Calculated properties

At the PBEsol level, Zn4Mg3S5Se2 (R3m) shows a direction-averaged hole mass mh (harmonic mean) of 0.644 m0, a Hill-averaged shear modulus GH of 22.52 GPa, a Young's modulus (Voigt–Reuss–Hill average) of 60.45 GPa, a single-crystal elastic constant C11 of 97.40 GPa and a single-crystal elastic constant C12 of 49.03 GPa. According to r²SCAN-L, LaIrGe2Sn (I4mm) has a density of electronic states g(E) within roughly 0.2 eV on either side of the Fermi level of 0.374 states/eV per atom. At the rVV10 level, ZrHf2Se2Te4 (P3m1) (+1.6% strain applied along the [11-20] axis) shows a lowest optical phonon frequency at Γ (imaginary shown as negative) of 17.10 1/cm. According to PBEsol, Li2NaP (R3m) has a heat of formation of -0.53 eV/atom. According to GFN1-xTB (tight binding), In4NP2As (Pmm2) has a B0 of 64 GPa. According to r2SCAN, Ga2SeTe2 (Cm) has a mean electronic dielectric constant ε∞ of 8.179 and a static refractive index n(0) averaged over directions of 2.860. According to SevenNet-0+D3(BJ) (machine-learned potential), beta-Mg2Si ((110) in-plane biaxial strain of +1%) has a volume of 20.8 Å^3/atom. Measurements on unstrained Mg2Si (Fm-3m) find a volume of 21.22 Å³/atom (diffraction). At the r2SCAN level, CdLi2I4 (P-42m) ((001) in-plane biaxial strain of +2.4%) shows a lowest optical phonon frequency at Γ (imaginary shown as negative) of 40.07 1/cm, a mean electronic dielectric constant ε∞ of 3.410, a static refractive index n(0) averaged over directions of 1.847 and a birefringence n∥ − n⊥ relative to the optic axis of -0.003. According to WC, V2ZnO6 (Amm2) has an average electron effective mass of 1.55 m0. According to SevenNet-l3i5 (machine-learned potential), ZnCd5O6 (P-4m2) has a maximum zone-centre phonon frequency ω_max of the modelled cell of 535.4 1/cm. According to HSE06, AlCuScLi (F-43m) (cell parameters taken from LiScAuAl) has a theoretical bandgap of 0.00 eV. At the PBEsol0 level, Ga5As4Bi (Imm2) shows a theoretical bandgap of 0.60 eV. At the HSE06 level, Ag3Ru5 (Amm2) (cell parameters taken from Ru5Rh3) shows a density of electronic states g(E) within roughly 0.2 eV on either side of the Fermi level of 0.666 states/eV per atom. According to r2SCAN, Cd2GeSiBi4 (I-4) (at 3 GPa) has a density of electronic states g(E) within roughly 0.2 eV on either side of the Fermi level of 0.035 states/eV per atom. According to AM05, Mg3Ba2Ge (R-3m) has a heat of formation of -0.22 eV/atom. According to r2SCAN, TlSbTeO6 (P312) (+2% biaxial strain in the (0001) plane) has a strain energy Es of 9.900 meV atom⁻¹ and a mean in-plane stress σ∥ (positive = tensile) of 4.677 GPa. At the PBEsol level, AlGa4P4As (I-4m2) (remark: without LO-TO splitting) shows a highest optical phonon frequency at Γ of 447 1/cm. According to PBEsol, AcLuS3 (Cmcm) has a vt (polycrystal) of 2.385 km/s and a Debye temperature from elastic constants of 274.8 K. At the LDA level, LaCaS2 (R-3m) shows a heat of formation of -2.30 eV/atom. At the PET-MAD-S 1.6 (machine-learned potential) level, Si4GeSn3 (P2) (+2.4% strain applied along the [001] axis) (remark: without LO-TO splitting) shows a highest optical phonon frequency at Γ of 417 1/cm. According to PET-OMAD-S (machine-learned potential), Mg4Al (Immm) has a B0 of 38 GPa. At the PBEsol level, Ti2ZnN (P63/mmc) (+2% biaxial strain in the (0001) plane) (remark: without LO-TO splitting) shows a highest optical phonon frequency at Γ of 603 1/cm. According to evGW0@r²SCAN, GaAgGeSe4 (I-4) (+2.4% strain applied along the [100] axis) has a theoretical bandgap of 2.37 eV. As measured, unstrained GaAgGeSe4 (tetragonal) has a band gap of 2.27 eV. At the PET-MAD-S 1.6 (machine-learned potential) level, Sr3S2Se (P-3m1) shows a B0 of 50 GPa.